{"compound": "delafossite CuFeO₂", "lab value": "saturation moment per atom = 1.25 μB (delafossite, rhombohedral, powder, in a saturating field, 8 K, pulsed-field magnetization)", "method": "DFT-HSE06", "magnetic moment [μB/atom]": 1.25}
{"compound": "K4TeO5", "space_group": "I4", "method": "DFT-r2SCAN", "energy of the self-trapped electron level below the conduction band edge [eV]": 2.21, "E_ST (electron) [eV]": 0.77, "depth of the self-trapped electron level on Te [eV]": 2.21}
{"compound": "ThRhAl", "space_group": "P-62m", "system": "(11-20) surface", "method": "DFT-r2SCAN", "surface energy γ [J m-2]": 1.45}
{"compound": "Mn5Ni8Sn3", "space_group": "R-3m", "method": "r2SCAN+rVV10", "ρ [g/cm^3]": 8.65, "E_hull (compound itself excluded from the hull) [meV per atom]": 16, "cohesive energy [eV per atom]": 4.44, "density of states at the Fermi energy [per eV per atom]": 0.55}
{"compound": "MnFeCo₂P₂(102) surface", "space_group": "No. 26", "method": "DFT-r2SCAN", "surface energy γ [J m-2]": 1.73}
{"compound": "SmTiCo₁₁(101) surface", "space_group": "No. 44", "system": "slab: large", "method": "DFT-r2SCAN", "r²SCAN adsorption energy of F [eV]": -2.064}
{"compound": "K2AuHg", "space_group": "P21/m", "system": "(111) surface", "method": "DFT-r2SCAN", "vacuum work function [eV]": 2.33}
{"compound": "Ca3MgTe4", "space_group": "P4/mmm", "method": "r2SCAN+rVV10", "compression modulus [GPa]": 43}
{"compound": "NdZnAsO", "space_group": "No. 129", "method": "DFT-r2SCAN", "formation energy [eV per atom]": -2.01}
{"compound": "Cu₂CdSiTeSe₃", "space_group": "No. 8", "method": "derived from HSE06, and from the study of doping limits (r2SCAN+rVV10, against HSE06's band edges)", "Fermi energy range ΔE_F between the two doping limits [eV]": 0.71}
{"compound": "Mn₂CoGe", "space_group": "No. 44", "method": "DFT-r2SCAN", "average volume per atom [Å^3/atom]": 13.1}
{"compound": "PrRh2Si2", "space_group": "I4/mmm", "system": "(104) surface", "method": "DFT-r2SCAN", "surface energy γ [J m-2]": 1.60}
{"compound": "Mg₂CdS₃", "space_group": "No. 43", "method": "DFT-r2SCAN", "modulus of elasticity in shear [GPa]": 20, "elastic modulus [GPa]": 53}
{"compound": "LiAgTiF₆", "space_group": "No. 163", "method": "DFT-r2SCAN", "compression modulus [GPa]": 43}
{"compound": "TbCuO2", "space_group": "R-3m", "method": "DFT-r2SCAN", "formation energy [eV per atom]": -2.59}
{"compound": "LiNdSn₂O₆(111) surface", "space_group": "No. 26", "method": "DFT-r2SCAN", "remark": "may be polar", "surface energy γ [J m-2]": 1.40}